Computed values

According to DFT-LDA, B(C) in diamond (carbon) (site fraction 1/54) has a calculated widest gap near the Fermi level of 3.932 eV and a calculated gap between filled and empty levels of 0.000 eV. In the lab, C (diamond, Fd-3m) shows a band gap of 5.45 eV (undoped).

At the r2SCAN meta-GGA level, a neutral P vacancy in B2NP [R3m] (52-atom cell) shows a calculated widest gap near the Fermi level of 1.240 eV and a calculated gap between filled and empty levels of 1.240 eV.

At the r²SCAN+rVV10 level, a neutral P vacancy in Cs3P2Cl9 [P-3m1] (28-atom cell) shows a calculated widest gap near the Fermi level of 2.237 eV and a calculated gap between filled and empty levels of 0.000 eV.

According to HSE06 hybrid DFT, V(O)^0 (site 2 of 6) in ordered Zr0.75Hf0.25O2 [Amm2] (24-atom simulation cell) has a calculated widest gap near the Fermi level of 3.293 eV and a calculated gap between filled and empty levels of 2.019 eV.

At the r2SCAN meta-GGA level, spinel germanium(IV) nitride shows a calculated widest gap near the Fermi level of 2.384 eV and a calculated gap between filled and empty levels of 2.384 eV.

According to PW91, Sb(Zr) in ordered Hf0.5Zr0.5O2 [P-4m2] (site fraction 1/4) has a calculated widest gap near the Fermi level of 1.978 eV and a calculated gap between filled and empty levels of 0.246 eV.

At the HSE06+D3(BJ) level, SnSi3C4 [P-43m] shows a calculated widest gap near the Fermi level of 2.481 eV and a calculated gap between filled and empty levels of 2.481 eV.

According to PBEsol0, Ge substituting for Bi in ScBiAl2O6 [R3] (1 in 4) (remark: doubtful) has a calculated widest gap near the Fermi level of 2.244 eV.

At the vdW-DF-cx level, Cl substituting for S (site 2 of 4) in ZrPtS4 [P3m1] (25% Cl) shows a calculated widest gap near the Fermi level of 0.426 eV and a calculated gap between filled and empty levels of 0.000 eV.

According to HSE06 hybrid DFT, ordered W0.5Mo0.5S1.5Se0.5 [P3m1] has a calculated widest gap near the Fermi level of 1.273 eV and a calculated gap between filled and empty levels of 1.273 eV.

At the DFT (PBEsol) level, Cu(Co) in cobalt aluminum oxide spinel (site fraction 1/8) (remark: doubtful: the moment doesn't fit the electron count, so bands are partly filled on this k-mesh) shows a calculated widest gap near the Fermi level of 0.800 eV and a calculated gap between filled and empty levels of 0.000 eV. In the lab, CoAl2O4 (Fd-3m) shows a band gap of 3.9 eV (powder, nanostructure, diffuse reflectance).

At the DFT (PBEsol) level, V(Ba)^0 in Ba2SnTiO6 [Amm2] (30-atom simulation cell) (remark: doubtful: the moment doesn't fit the electron count, so bands are partly filled on this k-mesh) shows a calculated widest gap near the Fermi level of 2.242 eV and a calculated gap between filled and empty levels of 0.000 eV.

At the HSE06+D3(BJ) level, S substituting for Br in K4Br3Cl [Pm-3m] (1 in 12) shows a calculated widest gap near the Fermi level of 2.867 eV, a calculated gap between filled and empty levels of 1.979 eV, a net spin moment of the cell of 1 μB and a largest spin moment on one atom of 0.507 μB.

According to DFT (PBEsol), V(P)^0 in CsSbP2O8 [P-3] (36-atom simulation cell) (remark: doubtful) has a calculated widest gap near the Fermi level of 1.317 eV.

According to DFT (PBE), N(O) in beta-cristobalite silicon dioxide [I-42d] (site fraction 1/16) has a calculated widest gap near the Fermi level of 3.946 eV and a calculated gap between filled and empty levels of 0.811 eV. In experiments on undoped SiO2 (amorphous, fused silica), the band gap is 8.7 eV.

At the HSE06@PBE level, NaNbS2 [P63/mmc] shows a calculated widest gap near the Fermi level of 1.018 eV and a calculated gap between filled and empty levels of 1.018 eV.

At the HSE06@PBE level, ordered W0.25Mo0.75S1.75Se0.25 [P3m1] (remark: doubtful: the step to a band edge, which was taken from another method's bands, may not hold here) shows a calculated widest gap near the Fermi level of 1.098 eV and a calculated gap between filled and empty levels of 1.098 eV.

According to HSE06+D3(BJ)-ATM, V(O)^0 (site 6 of 6) in ordered Mg0.5Zn0.5Ge2O5 [Amm2] (48-atom simulation cell) has a calculated widest gap near the Fermi level of 3.118 eV and a calculated gap between filled and empty levels of 3.118 eV.

According to HSE06 hybrid DFT, R8 elemental silicon [R-3] has a calculated widest gap near the Fermi level of 0.275 eV and a calculated gap between filled and empty levels of 0.275 eV. Measurements on Si (diamond, Fd-3m) find a band gap of 1.11 eV (298 K).

According to HSE06 hybrid DFT, Si(Sb) in a sheet of Sb2Te3 (antimony tritelluride) (dopant: Si, 12.5%) (remark: doubtful: the moment doesn't fit the electron count, so bands are partly filled on this k-mesh) has a calculated widest gap near the Fermi level of 0.691 eV, a calculated gap between filled and empty levels of 0.000 eV, a net spin moment of the cell of 0.500 μB and a largest spin moment on one atom of 0.061 μB.

According to TPSS, Pb(Bi) (site 2 of 2) in Bi2FeAlO6 [R3] (site fraction 1/6) has a calculated widest gap near the Fermi level of 0.220 eV and a calculated gap between filled and empty levels of 0.000 eV.

At the r²SCAN+D4 level, Mg2SSe [P-4m2] shows a calculated widest gap near the Fermi level of 3.482 eV and a calculated gap between filled and empty levels of 3.482 eV.

According to DFT (PBE), C-type scandium(III) oxide has a calculated widest gap near the Fermi level of 3.889 eV and a calculated gap between filled and empty levels of 3.889 eV. Experiment gives it a band gap of 6.0 eV (approximate).

According to PBE+D3, Ge(Al) in InAlO3 [R3c] (site fraction 1/8) has a calculated widest gap near the Fermi level of 2.163 eV and a calculated gap between filled and empty levels of 0.000 eV.